DFT results

hybrid DFT (HSE06) run on La4As2SbBi (space group P2/m), +1.2% uniaxial strain along [100] finished: calculated band gap = 0.00 eV
hybrid DFT (HSE06) run on W2SnTe4Se2 (space group P3m1) finished: calculated band gap = 0.00 eV
DFT (r2SCAN) run on Mo2Co3Si4 (space group Imm2), under biaxial strain of +2.4% in the (001) plane finished: calculated band gap = 0.00 eV
DFT-PBEsol run on Ba4TiRuO8 (space group Cmmm), under uniaxial strain of -0.5% in the [010] direction finished: calculated band gap = 0.00 eV
hybrid DFT (HSE06) run on PbMgSSe (space group R3m), R3m ordering, 25% unlike pairs finished: calculated band gap = 0.65 eV
DSH run on MgZn2O3 (space group P3m1), -1.2% uniaxial strain along [11-20] finished: calculated band gap = 4.43 eV; vs measured: MgZn2O3 (alloy, P63mc): band gap 3.99 eV (film, optical transmission)
evGW0@r²SCAN run on Hf2SnSSe5 (space group P3m1) finished: calculated band gap = 1.32 eV
DD-RSH-CAM run on thortveitite-type indium disilicate, under biaxial strain of -3% in the (010) plane finished: calculated band gap = 6.67 eV
hybrid DFT (HSE06) run on AgGaTe2 (space group I-42d), at 1 GPa finished: calculated band gap = 1.26 eV; vs measured: AgGaTe2 (chalcopyrite, I-42d) at ambient pressure: band gap 1.35 eV
r²SCAN+rVV10 run on Co2Pt3Ni3 (space group Pm) finished: calculated band gap = 0.00 eV
hybrid DFT (HSE06) run on NaLi2MoO4 (space group I-4) finished: calculated band gap = 2.28 eV
GW (G0W0 from r²SCAN) run on C8H4N2 (space group P21/c), at 3 GPa finished: calculated band gap = 5.10 eV
DSH run on Ga2SiGeO6 (space group P31m), at a pressure of 9 GPa finished: calculated band gap = 6.69 eV
LC-ωPBE run on silicon (Si) (space group P42/mnm) finished: calculated band gap = 6.28 eV; vs measured: Si (diamond, Fd-3m): band gap 1.14 eV
DFT-PBEsol run on B2 FeCo (space group Pm-3m) finished: calculated band gap = 0.00 eV; vs measured: FeCo (phase not stated): band gap 0 eV (metallic, no gap)
HSE12s run on Hf4Fe3Rh (space group P4/mmm) finished: calculated band gap = 0.00 eV
hybrid DFT (HSE06) run on cubic lanthanum gallate finished: calculated band gap = 4.75 eV; vs measured: LaGaO3 (Pnma): band gap 4.4 eV
vdW-DF3-opt2 run on Ca3ZnO4 (space group Amm2) finished: calculated band gap = 2.27 eV
hybrid DFT (HSE06) run on lanthanum aluminum oxide (LaAlO3) (space group Imma), fixed LaVO3 cell finished: calculated band gap = 5.31 eV; vs measured: unstrained LaAlO3 (amorphous): band gap 5.6 eV
hybrid DFT (HSE06) run on Co3Pd5 (space group P4/mmm), -1.5% biaxial strain in the (001) plane finished: calculated band gap = 0.00 eV
TM run on Mg3Sn3Se2Te4 (space group C2/m) finished: calculated band gap = 0.00 eV
hybrid DFT (HSE06) run on KGaTe2 (space group I-42d) finished: calculated band gap = 2.18 eV
hybrid DFT (HSE06) run on BaSr4Sc (space group Amm2) finished: calculated band gap = 0.00 eV
DFT-PBEsol run on Cr4MgGa (space group P4/nmm), fixed Cr4AlGa cell (remark: doubtful) finished: calculated band gap = 0.00 eV
hybrid DFT (HSE06) run on ZrMoSe2Te2 (space group P2/m) finished: calculated band gap = 0.00 eV
DD-r²SCANH run on NaTaF6 (space group R-3m) finished: calculated band gap = 12.34 eV
hybrid DFT (HSE06) run on CsTlIn2ICl3 (space group P1), P1 ordering, 45% unlike pairs finished: calculated band gap = 3.23 eV
vdW-DF2 run on RbCrTe2O8 (space group P-3) (remark: doubtful: it relaxed to a cell whose proportions differ from the given one's by over 8%) finished: calculated band gap = 0.39 eV
HSE06+D3 run on carbon dioxide (CO2) (space group Pbcn), at a pressure of 0.5 GPa finished: calculated band gap = 8.38 eV
r²SCAN0 run on AgCuGa2Te3Se (space group P1), P1 order with 67% unlike pairs finished: calculated band gap = 2.09 eV
HSEsol run on W4CuAgGa2 (space group Pm), +3% biaxial (001) strain at constant perpendicular cell length finished: calculated band gap = 0.00 eV
hybrid DFT (HSE06) run on zinc germanium arsenide (ZnGeAs2) (space group Pmm2) finished: calculated band gap = 0.22 eV; vs measured: ZnGeAs2 (I-42d): band gap 1.15 eV